Calculated properties

Compound	Space group	Theory	Result	experiment
In₅LiO₈	F-43m, no. 216	hybrid DFT (HSE06)	calculated least direct gap 2.49 eV; calculated band gap with spin-orbit coupling 2.49 eV; density 6.41 g/cm³; energy above competing phases 48 meV/atom	-
CdMg₂TeSe₂	Cmc2₁, no. 36	B3LYP	calculated least direct gap 2.95 eV; calculated band gap with spin-orbit coupling 2.76 eV; density 4.08 g/cm³; energy above competing phases 51 meV/atom	-
HfMgN₂	I4₁/amd, no. 141	hybrid DFT (HSE06)	calculated least direct gap 1.79 eV; calculated band gap with spin-orbit coupling 1.73 eV; density 8.59 g/cm³; energy above competing phases -148 meV/atom	-
HgKSbS₃	C2/c, no. 15	hybrid DFT (HSE06)	calculated least direct gap 2.84 eV; calculated band gap with spin-orbit coupling 2.68 eV	-
Ti₈O₁₃	R-3, no. 148	hybrid DFT (HSE06)	calculated least direct gap 0.64 eV	-
GaPSe₂S₂	P2₁/c, no. 14	DFT (r2SCAN)	calculated least direct gap 2.12 eV	-
ZnMg₂P₂	P3m1, no. 156	hybrid DFT (HSE06)	calculated least direct gap 2.21 eV	-
ZnGe(PO4)2	C2/m	hybrid DFT (HSE06)	calculated least direct gap 5.49 eV	-
MnTl₂Cl₄	I4/mmm, no. 139	hybrid DFT (HSE06)	calculated least direct gap 4.47 eV	-
Sc₄Ba₃O₉	R-3m, no. 166	hybrid DFT (HSE06)	calculated least direct gap 5.24 eV	-
scheelite-type potassium pertechnetate	I4₁/a, no. 88	hybrid DFT (HSE06)	calculated least direct gap 4.77 eV; calculated band gap with spin-orbit coupling 4.77 eV	-
BeZnTe₂	I-42d, no. 122	HSEsol	calculated least direct gap 2.69 eV; calculated band gap with spin-orbit coupling 2.36 eV; density 5.53 g/cm³; energy above competing phases 8 meV/atom	-
Ga₂Sr₂O₅	Pbam, no. 55	hybrid DFT (HSE06)	calculated least direct gap 3.45 eV	-
Ca₂Ge₃O₈	C2/m, no. 12	hybrid DFT (HSE06)	calculated least direct gap 5.41 eV; density 4.68 g/cm³; energy above competing phases 16 meV/atom	-
CdBaO₂	Pnma, no. 62	hybrid DFT (HSE06)	calculated least direct gap 2.37 eV	-
ordered Mg₀.₇₅Cd₀.₂₅S	Pmn2₁, no. 31	hybrid DFT (HSE06)	calculated least direct gap 3.89 eV	-
dreyerite (BVO)	-	hybrid DFT (HSE06)	calculated least direct gap 3.74 eV	-
Al₄CdAs₄Se	R3m, no. 160	hybrid DFT (HSE06)	calculated least direct gap 2.37 eV	-
InAgSiS₄	I-4, no. 82	hybrid DFT (HSE06)	calculated least direct gap 3.27 eV	-
hafnium tungstate	C2/c, no. 15	hybrid DFT (HSE06)	calculated least direct gap 5.05 eV	-
silver thiophosphate	Pmn2₁, no. 31	DFT (r2SCAN)	calculated least direct gap 1.51 eV	optical gap = 2.43 eV (at room temperature, by diffuse reflectance)
Ca3CdO4	Cmmm	r²SCAN0	calculated least direct gap 5.75 eV; density 4.61 g/cm³; energy above competing phases 2 meV/atom	-
Li₂NiMnP₂O₈	P2₁/m, no. 11	r²SCAN+U	calculated least direct gap 3.14 eV	-
ordered LiGa₀.₅Al₀.₅Te₂	I-4, no. 82	hybrid DFT (HSE06)	calculated least direct gap 2.90 eV; calculated band gap with spin-orbit coupling 2.27 eV; density 4.29 g/cm³; energy above competing phases 1 meV/atom	-